Calculated properties

Q: What does PBEsol give for Ge2O7Ta2 in #227 (remark: doubtful: it includes the strain energy of another functional's geometry)?
A: The formation energy is -2.26 eV/atom.

When LiCrS2 (P-3m1) is measured, the volume is 15.57 Å³/atom (diffraction).
Q: What does SevenNet-l3i5 (machine-learned potential) give for LiCrS2 in P-3m1?
A: The atomic volume is 15.9 A^3/atom.

Task: estimate the PBEsol result for hexagonal pentatantalum trisilicide.
Answer: DOS within ~0.4 eV of EF 0.632 states/eV per atom

Task: estimate the MACE-MPA-0 (machine-learned potential) result for Cd3Se2SnTe2 in #12.
Answer: bulk modulus 32 GPa

Q: What does PBE give for AsCa4O3Rb in #187?
A: The wavenumber of the lowest-lying optical phonon at the Brillouin zone centre (negative if imaginary) is -28.87 cm⁻¹, the direction-averaged optical dielectric constant is 4.352 and the static refractive index n(0) averaged over directions is 2.086.

Task: estimate the vdW-DF result for BInN2 in #156.
Answer: atomic volume 11.3 A^3/atom

Task: estimate the mBJ result for O6Pb2Sn in #12.
Answer: me* 0.20 m_0

Task: estimate the PBE+U result for NiO8Si2Sr3 in #15.
Answer: formation energy -3.10 eV/atom

Task: estimate the PET-OMat-S (machine-learned potential) result for Ga4As2NSb in Pm (remark: without LO-TO splitting).
Answer: highest phonon wavenumber at q = 0 (without LO–TO splitting) 496 cm⁻¹

Q: What does PBEsol give for BrCl2CsGe in #123?
A: The bulk modulus is 29 GPa.

Q: What does PBEsol give for Ge4Pb3Sn in #25?
A: The formation energy is 0.21 eV/atom.

Q: What does PBE give for Mo2O12ReTe in #107?
A: The atomic volume is 14.0 A^3/atom.

Task: estimate the r2SCAN result for Mo2Ta2W in #107 (-1.5% biaxial strain in the (001) plane).
Answer: DOS within ~0.2 eV of EF 0.478 states/eV per atom

When Pb0.5Sr0.5TiO3 (alloy) is measured, the optical gap is 3.55 eV (film).
Q: What does r2SCAN give for O6PbSrTi2 in #25?
A: The calculated energy band gap is 2.66 eV.

Q: What does PBE give for a 2D sheet of AuInTe2 (remark: doubtful; without LO-TO splitting)?
A: The highest phonon wavenumber at q = 0 (without LO–TO splitting) is 163 cm⁻¹.

Task: estimate the PBEsol result for AsIn3Sb2 in #44.
Answer: wavenumber of the lowest-lying optical phonon at the Brillouin zone centre (negative if imaginary) 34.00 cm⁻¹